Computed values

crystal & symmetry & case & method & magnetization M [μB/atom] & experimental value \\
\hline
copper iron antimonide CuFeSb & R3m & - & DFT (PBEsol) & 0.7 & CuFeSb (P4/nmm): saturation moment per atom 0.5667 μB (polycrystal, 2 K, SQUID magnetometry) \\
Fe4Ni5 intermetallic & - & (100) thin film, ~11 Å thick ({110} of the parent cubic lattice), outermost Fe replaced by Co & HSE06 hybrid DFT & 1.8 & - \\
Fe6 Si1 Sn2 & P-62m & - & WC & 1.4 & - \\
dysprosium manganese germanide DyMn2Ge2 & I4/mmm & - & HSEsol & 2.5 & - \\